First-principles data

| crystal | symmetry | system | theory | remark | formation energy [eV atom⁻¹] | lab value |
|---|---|---|---|---|---|---|
| FeCoPtNi | Pmmm | - | PBEsol | - | -0.13 | - |
| VFeP | F-43m | - | PET-OMat-S (machine-learned potential) | - | -0.70 | - |
| ZrSn$_{2}$ | Fddd | - | PBEsol | - | -0.51 | - |
| LaScTaNbO8 | P2 | - | MS2 | doubtful: it includes the strain energy of another functional's geometry | -3.30 | - |
| Sn$_{2}$SO$_{3}$ | R$\bar{3}$m | - | PBEsol | - | -1.23 | - |
| Ti$_{3}$AlN$_{4}$ | C2/m | - | PBEsol | doubtful: it includes the strain energy of another functional's geometry | -1.73 | - |
| Ru$_{2}$Co$_{2}$PdSi$_{10}$ | R3m | - | PBEsol | - | -0.43 | - |
| WV$_{5}$N$_{6}$ | C2/m | - | MACE-MPA-0 (machine-learned potential) | - | -0.85 | - |
| CaMg$_{4}$La | F$\bar{4}$3m | - | MACE-MPA-0 (machine-learned potential) | - | -0.11 | - |
| MnPtCuNi$_{5}$ | Pmmm | - | SevenNet-0 (machine-learned potential) | - | -0.02 | - |
| ordered SnS$_{1.5}$Se$_{0.5}$ | P3m1 | - | PET-OMAD-S (machine-learned potential) | doubtful: it includes the strain energy of another functional's geometry | -0.40 | - |
| AgSbS2 | R-3m | - | PBE | - | -0.14 | AgSbS2 (phase not stated): formation enthalpy = -103 kJ/mol (298 K, EMF) |
| TiSSe | R3m | - | optB88-vdW | doubtful: it includes the strain energy of another functional's geometry | -1.21 | - |
| Rb$_{2}$FCl | P4/mmm | - | PET-MAD-S 1.6 (machine-learned potential) | - | -2.47 | - |
| ordered ScIn$_{0.5}$Ga$_{0.5}$O$_{3}$ | R3 | - | LDA | - | -2.90 | - |
| alpha-cristobalite SiO2 | P41212 | - | WC | - | -2.77 | formation enthalpy = -906.9 kJ/mol, or -3.1331 eV/atom (α-cristobalite, 298 K) |
| Al6TeSe2S3 | Cm | - | SevenNet-l3i5+D3(BJ) (machine-learned potential) | - | -0.71 | - |
| bismuth oxyselenide | I4/mmm | - | PBE+D3 | - | -0.99 | formation enthalpy = -438 kJ/mol (give or take 0.035, at 298 K, from decomposition pressures) |
| CaHgOS | P63mc | - | LDA | doubtful: it includes the strain energy of another functional's geometry | -1.62 | - |
| TaNbBi2 | Cm | - | rSCAN | doubtful: it includes the strain energy of another functional's geometry | 0.38 | - |
| ScSbSe2Te | R3m | - | PBE+D3(BJ) | - | -0.85 | - |
| BaSr$_{2}$TiCrO$_{8}$ | R3m | - | revPBE | doubtful: it includes the strain energy of another functional's geometry | -2.53 | - |
| ordered Mg$_{0.25}$Zn$_{0.75}$S | Pm$\bar{3}$m | - | SevenNet-l3i5 (machine-learned potential) | - | -0.73 | - |
| CoNi$_{3}$Si$_{8}$ | Cmmm | - | RPBE | - | -0.31 | - |
| ordered PbTe$_{0.5}$S$_{0.5}$ | R$\bar{3}$m | - | PBEsol | - | -0.44 | - |
| TaWSi$_{4}$ | Cmmm | - | PBE | - | -0.37 | - |
| Zn$_{2}$Cd$_{3}$Sn$_{3}$O$_{8}$ | P4mm | - | optB88-vdW | doubtful: it includes the strain energy of another functional's geometry | -1.14 | - |
| ordered NbS$_{1.5}$Se$_{0.5}$ | P3m1 | - | vdW-DF-C09 | - | -1.30 | - |
| SbSn$_{2}$ | P2 | - | PBEsol | - | 0.01 | - |
| VTiSi$_{4}$ | Amm2 | - | MS2 | doubtful: it includes the strain energy of another functional's geometry | -0.29 | - |
| ordered Cd$_{0.625}$Hg$_{0.375}$Te | Pm | Pm order with 46% unlike pairs | vdW-DF-cx | doubtful: it includes the strain energy of another functional's geometry | -0.23 | - |
| ZrTaN$_{2}$ | P$\bar{6}$ | - | PBEsol | - | -1.50 | - |